r2SCAN meta-GGA gives Co4 In1 Sc1 (F-43m) a volume of 13.9 Å³/atom.
r2SCAN meta-GGA gives Au3 Ca2 Ga4 (Cmce) a volume of 19.7 Å³/atom.
r2SCAN+rVV10 gives SrRhBi2 (Cmcm) a volume of 28.3 Å³/atom.
r2SCAN meta-GGA gives Ga1 Pd1 Y4 (C2/c) a volume of 27.0 Å³/atom.
r2SCAN meta-GGA predicts that ScHf5Zr6 (Cmmm) has a volume of 23.0 Å³/atom.
r2SCAN meta-GGA predicts that Ru5 Sc6 (Immm) has a volume of 17.7 Å³/atom.
r2SCAN meta-GGA predicts that Ir1 Sn1 Ta6 (Pm-3) has a volume of 17.7 Å³/atom.
r2SCAN meta-GGA predicts that Al1 Sb2 Zr6 (P-62m) has a volume of 22.3 Å³/atom.
r2SCAN meta-GGA predicts that Mn3 Se5 Tl1 (C2/m) has a volume of 22.9 Å³/atom.
r2SCAN+U predicts that Bi1 K2 O6 Pu1 (Fm-3m) has a volume of 15.9 Å³/atom.
r2SCAN meta-GGA gives Cu1 S2 Se1 Y4 (P2/m) a volume of 22.4 Å³/atom.
r2SCAN+rVV10 gives Ba4 Bi1 P2 (I-42d) a volume of 36.0 Å³/atom.
r2SCAN+rVV10 gives La7SbSe5 (Cmcm) a volume of 29.9 Å³/atom.
r2SCAN+rVV10 gives K1 Rb1 Te2 Tl2 (P-3m1) a volume of 35.8 Å³/atom.
r2SCAN+U+rVV10 predicts that CrP5O15 (Pc) has a volume of 13.3 Å³/atom.
r2SCAN+U predicts that Mn4O7F (P21) has a volume of 9.6 Å³/atom.
r2SCAN+rVV10 predicts that tetragonal CsPb$_{2}$Br$_{5}$ has a volume of 33.5 Å³/atom.
r2SCAN+U gives Ba3 Cu2 O9 Pu1 (C2/m) a volume of 13.9 Å³/atom.
r2SCAN meta-GGA predicts that Ca3 Ge3 Pt1 (C2/m) has a volume of 22.5 Å³/atom.
r2SCAN meta-GGA predicts that In2 La1 Pt4 Y1 (P-6m2) has a volume of 21.1 Å³/atom.
r2SCAN meta-GGA gives K3TmNb2O8 (P-3m1) a volume of 17.1 Å³/atom.
r2SCAN+rVV10 predicts that Ca6 Pd1 Sb2 (P-62m) has a volume of 29.7 Å³/atom.
r2SCAN+rVV10 gives C$_{7}$H$_{7}$ClN$_{2}$O$_{3}$ (C2/c) a volume of 10.5 Å³/atom.
r2SCAN meta-GGA predicts that Al3 Ni5 Si2 (Cmcm) has a volume of 12.1 Å³/atom.
r2SCAN meta-GGA predicts that Fe1 O8 Pa2 Pb1 (I-4) has a volume of 13.0 Å³/atom.
r2SCAN meta-GGA gives Si2 W2 Y1 (I4/mmm) a volume of 17.5 Å³/atom.
r2SCAN meta-GGA predicts that CsRb3Cr2O8 (P-3m1) has a volume of 21.0 Å³/atom.
r2SCAN meta-GGA predicts that Ga2 Pd1 Rh1 Sr1 (I-4m2) has a volume of 19.5 Å³/atom.
r2SCAN+U predicts that NiRhCm$_{2}$O$_{6}$ (P2$_{1}$/c) has a volume of 11.8 Å³/atom.
Experimentally, Au2 Sr1 (Imma) has a volume of 24.15 Å³/atom (diffraction). r2SCAN meta-GGA gives Au2 Sr1 (P6/mmm) a volume of 25.4 Å³/atom.
r2SCAN meta-GGA predicts that Ag1 Ba2 Pd6 Si1 (C2/m) has a volume of 21.9 Å³/atom.
r2SCAN meta-GGA gives O12 Rh1 Ru2 Sr6 (C2/m) a volume of 13.7 Å³/atom.